First-principles data

compound & space group & system & theory & remark & result & measured \\
\hline
Zr$_{3}$MoC$_{4}$ & C2/m & zirconium-site scandium (ScZr) (site 2 of 2), Sc doping level: 16.7% & PBE & - & N(E) within ~0.4 eV of E$_{F}$ 0.296 states/eV per atom & - \\
NbBiCl & P3m1 & sheet, 3 monolayers & LDA & - & electron work function 4.09 eV & - \\
TeSe5 & C2 & (100) surface, 10.5 Å film & PBEsol & - & CBM depth below vacuum 4.97 eV & - \\
LiAg$_{3}$O$_{2}$ & Ibam & neutral lithium vacancy (VLi), 24-atom supercell, elemental reference states & PBEsol & doubtful: it includes the strain energy of another functional's geometry & defect formation energy 3.79 eV & - \\
ordered Sr$_{0.5}$Ca$_{0.5}$H$_{2}$ & - & (010) film, film thickness ~14 Å, plane indexed on the ordered lattice, F replacing the outermost H atoms & LDA & - & CBM depth below vacuum 1.33 eV & - \\
In$_{2}$GaAl$_{3}$N$_{6}$ & Cm & aluminum-site mercury (HgAl) (site 3 of 3), Hg doping level: 11.1% & PBEsol & doubtful: the moment doesn't fit the electron count, so bands are partly filled on this k-mesh & total magnetic moment per cell 0.646 μB; maximum local spin moment 0.110 μB & - \\
K2RhF6 & P-3m1 & - & HSE06 & - & maximum local spin moment 0.631 μB & - \\
Sb$_{2}$Se$_{2}$Te & R3m & sheet, 2 monolayers & PBE+D3 & - & calculated VBM–CBM gap 0.35 eV & - \\
VSi2 & - & (0001) film, about 8 Å thick, with Ta for the outermost V & PBEsol & - & average nearest-neighbor distance ⟨d$_{NN}$⟩ 2.499 Å; distance between the outermost atomic planes 6.492 Å; substituent–host NN distance in the slab 2.528 Å & - \\
gray tin (Sn) & - & (110) surface, H-terminated 14.1 Å slab & LDA & doubtful & electron work function 4.68 eV & - \\
IrPtSi$_{2}$ (100) surface & Pmn2$_{1}$ & t$_{film}$ = 3.5 Å & r2SCAN & - & calculated VBM–CBM gap 0.00 eV & - \\
ordered Sc$_{0.8}$In$_{0.2}$N & I4/m & - & PBE & - & E$_{f}$ -1.46 eV atom⁻¹ & - \\
cubic InN (110) surface & - & t$_{film}$ = 3.5 Å & BLYP & - & calculated VBM–CBM gap 1.14 eV & bulk InN (zincblende, F-43m): band gap 0.61 eV (direct) \\
CaNiH$_{3}$ & R$\bar{3}$m & calcium-site cadmium (CdCa), on 1 of 7 sublattice sites & revTPSS & doubtful: it includes the strain energy of another functional's geometry & ΔE$_{sub}$ 2.92 eV & - \\
ordered Zn$_{0.5}$Cd$_{0.5}$Al$_{2}$O$_{4}$ & F$\bar{4}$3m & - & PBE & - & mixing enthalpy with respect to Fd$\bar{3}$m CdAl$_{2}$O$_{4}$ and Fd$\bar{3}$m ZnAl$_{2}$O$_{4}$ 15.73 meV atom⁻¹; frequency of the highest optical mode at Γ in the computed cell 803.3 cm-1 & - \\
YScIn2AlN5 & Imm2 & - & PBE & - & cell volume per atom 12.3 Å^3/atom & - \\
Al2S3 & Cc & Cl substituting for S (site 3 of 3), 1 in 18 & PBE & - & total magnetic moment per cell 1 μB; maximum local spin moment 0.219 μB & - \\
collapsed tetragonal CaFe$_{2}$As$_{2}$ & - & - & PBE & doubtful: it includes the strain energy of another functional's geometry & E$_{f}$ -0.49 eV atom⁻¹ & - \\
ordered In$_{0.2}$Ga$_{0.8}$N & I$\bar{4}$ & - & PBEsol & - & calculated widest DOS gap near the Fermi level E$_{F}$ 1.151 eV; calculated occupied-unoccupied gap 1.151 eV & In0.2Ga0.8N (alloy, P63mc): band gap 2.4 eV (film, 298 K, n-type, corrected for Fermi energy using interpolated electron mass, resonant Raman scattering) \\
Ge5Si & Imm2 & (010) surface, 6.1 Å film, hydrogen-capped & PET-MAD-S 1.6 (machine-learned potential) & - & surface energy referenced to the bulk and molecular H$_{2}$ 0.437 J/m² & - \\
ordered TiSi$_{0.5}$Ge$_{0.5}$ (100) surface & C2/m & t$_{film}$ = 6.5 Å & LDA & - & N(E) within ~0.2 eV of E$_{F}$ 0.698 states/eV per atom & - \\
MgTiO$_{3}$ & - & (0001) film, approximately 9 Å thick, with Sn on the outermost Ti sites & PBE & - & E$_{vac}$ − E$_{VBM}$ 5.69 eV & - \\
CrSiTe$_{3}$ & R$\bar{3}$ & - & PBE+D3(BJ) & - & maximum local spin moment 3.016 μB & ordered moment 2.86 μB (layered rhombohedral, single crystal, for Cr, 2 K, dc magnetization) \\
BiSb$_{3}$Te$_{6}$ & Cm & sheet, 2 monolayers & PBE+D3(BJ) & - & E$_{vac}$ − E$_{VBM}$ 4.72 eV & - \\
TaNbCN (100) surface & Imm2 & t$_{film}$ = 6.0 Å & PBE & - & electron work function 4.17 eV & - \\
KO$_{3}$Cl phase II (11$\bar{2}$0) surface & R3m & t$_{film}$ = 5.7 Å & PBEsol & - & E$_{vac}$ − E$_{VBM}$ 6.72 eV & - \\
ordered Mo$_{0.25}$W$_{0.75}$Se$_{1.5}$Te$_{0.5}$ & - & sheet & GLLB-SC & - & m$_{h}$* (harmonic average over directions) 0.480 m_0 & - \\
ordered Ge$_{1.5}$Si$_{1.5}$N$_{4}$ & P$\bar{6}$ & nitrogen-site carbon (CN) (next to 3 Si), C doping level: 6.25% & HSE06@PBE & doubtful & calculated widest DOS gap near the Fermi level E$_{F}$ 1.848 eV & - \\
ordered Mg$_{0.25}$Zn$_{0.75}$O & P3m1 & - & PBEsol & - & cell volume per atom 11.8 Å^3/atom & - \\
YPt5 & P6/mmm & - & r2SCAN & - & unit-cell parameter a 5.318 Å; lattice parameter c 4.427 Å & - \\
SrAuSi3 & I4mm & Pd substituting for Au, 1 in 5 & PBEsol & - & N(E) within ~0.4 eV of E$_{F}$ 0.284 states/eV per atom & - \\
KMnAs & P4/nmm & neutral potassium vacancy (VK), 24-atom supercell, elemental reference states & PBEsol & - & defect formation energy 1.04 eV & - \\